DFT results

ordered GeS0.375Se0.5Te0.125 (#8), substitutional Li on the Ge site (site 5 of 8), 1 of 24 replaced by DFT-HSE06 (remark: doubtful: it relaxed to a cell whose proportions differ from the given one's by over 8%) -> theoretical maximum bandgap in the neighbourhood of the Fermi energy 0.384 eV, theoretical E_LUMO − E_HOMO 0.000 eV
WMoC (Pca21), (100) surface, 6.0 Å film by DFT-PBEsol -> surface energy γ 3.48 J/m^2
In2Sr2O5 (#12) by DFT-PBEsol -> atomic volume 14.7 A^3/atom [experiment: In2Sr2O5 (Ima2): volume = 15.46 Å³/atom (diffraction)]
CuMgP (#216), (110) surface plane, 6.1 Å slab by DFT-HSE06 -> theoretical lowest direct band-gap energy E_dir 0.865 eV
B2 AlRu, substitutional vanadium on the Ru site, 1 of 16 replaced by DFT-r2SCAN (remark: doubtful: the result may have an error that comes from the set-up or the analysis) -> ⟨d⟩ from the doped site to its 8 NNs 2.657 Å
MgY2S3 (P-3m1), neutral S vacancy (next to 3 Mg and 3 Y), 24-atom cell, from the pure elements by DFT (LDA) (remark: doubtful: it includes the strain energy of another functional's geometry) -> E_form 4.55 eV
Rh3Ti2 (#139) by DFT-HSE06 -> theoretical band-gap energy 0.00 eV
pyrite-type PdN2 (Pa-3), O substituting for N, 1 in 32 by DFT-HSE06 (remark: doubtful: it includes the strain energy of another functional's geometry) -> substitutional energy -0.34 eV